Simulation summary

Compound; Symmetry; Case; Theory; Remark; Theoretical band gap [eV]; expt.
cubic Ca3PCl3; -; [110], [001] shear strain component = +2.4%; GW (G0W0@PBE); -; 3.36; -
NiAs-type molybdenum mononitride; -; at 10 GPa; DFT (PBE); -; 0.00; MoN (P63mc) at ambient pressure: band gap 0 eV (a metal, no gap)
PbF4 (lead tetrafluoride); I4/mmm; at 4 GPa; HSEsol; -; 3.69; -
TiCr2Ta3C6; P3; -; DFT (LDA); -; 0.00; -
antiperovskite Sc3AlC; Pm-3m; at the lattice parameters of Sc3GaC; SCAN; -; 0.00; -
Ag2CuAl9; P4/mmm; +2.4% (001) biaxial strain, out-of-plane dimension fixed; DFT (PBEsol); -; 0.00; -
2H-tin disulfide; -; -3% [11-20] uniaxial strain; HSE06@PBE; -; 1.97; unstrained SnS2 (P-3m1): band gap 2.17 eV
Na3SI; R3; at the lattice parameters of Ag3SI; PBE+D3(BJ); -; 3.18; -
Rb2SnCl6; P4/mnc; on the lattice of K2SnCl6; DFT (PBE); -; 2.43; unstrained Rb2SnCl6 (Fm-3m): optical gap 4.42 eV (powder, diffuse reflectance)
Na2Te (sodium telluride); P63/mmc; -; GW (G0W0@PBE); -; 2.01; -
HfTiGe2; Pmma; +1.2% biaxial strain in the (001) plane; DFT (PBEsol); -; 0.00; -
monoclinic InSe; C2/m; -; GW (G0W0@PBE); -; 0.99; InSe (rhombohedral, R3m): band gap 1.32 eV (indirect)
NbTiCSi; P4/mmm; at 3 GPa; WC; -; 0.00; -
GaAlPSb; Pmm2; -; DFT (r2SCAN); -; 0.50; -
W4Hf3Si5; Cm; +1.5% (001) biaxial strain, out-of-plane dimension fixed; DFT (PBE); -; 0.00; -
InGa2Al2Sb5; Imm2; at 4 GPa; DFT (PBEsol); -; 0.54; -
SnSi3O8; C2/m; -; DFT (LDA); -; 3.43; -
CoCl2; P-3m1; -; LDA+U; -; 2.05; CoCl2 (R-3m): optical gap 3.35 eV (single crystal, charge-transfer absorption edge)
Ba2ZrTiO6; Fm-3m; uniaxial ε_[110] = +1.5%, ε⊥ = 0; PBE0+D3(BJ); -; 4.58; unstrained Ba2ZrTiO6 (alloy, Pm-3m): band gap 3.3 eV (diffuse reflectance)
GaAl3P2As2; Pm; +1% biaxial strain in the (001) plane; hybrid DFT (HSE06); -; 2.19; -
Mn3S2Te; P3m1; at the lattice parameters of Cd3S2Te; optB86b-vdW; -; 0.00; -
GeSi3; Pmc21; +4.5% shear strain between [001] and [100]; hybrid DFT (HSE06); -; 0.74; -
ZrWO5; C2; ordered C2 structure; PBE0; -; 3.59; -
cubic perovskite cesium lead bromide; -; -1.5% [110] uniaxial strain; PBE+D3(BJ); -; 1.48; -
ε-iron monosilicide; -; -; AM05; doubtful: the gap is so narrow that the bands may be crossed or inverted; 0.11; band gap 0.07 eV (cubic B20, single crystal, infrared reflectivity)
CsNbO3 (cesium niobate); P4mm; -; HSE06@PBE; -; 3.53; -
calcite-type gallium borate; R-3c; biaxial ε∥ = +1.5%, (0001) plane; PBE0@PBE; -; 6.03; -
WHfV2O8; Cmmm; -; DFT (r2SCAN); -; 0.00; -
YInV2O8; I-4; -; r²SCAN0; -; 4.58; -
Cs2Pb2Cl3Br3; P-4m2; at 2 GPa; hybrid DFT (HSE06); -; 1.98; CsPbBr1.5Cl1.5 (alloy, Pnma) at ambient pressure: band gap 2.72 eV
Cs2PtI6; Fm-3m; -; HSE06@PBE; -; 1.27; optical gap 1.3 eV (powder, UV-vis-NIR with integrating sphere)
TaSbO5; Pm; -; DFT (PBEsol); -; 1.26; -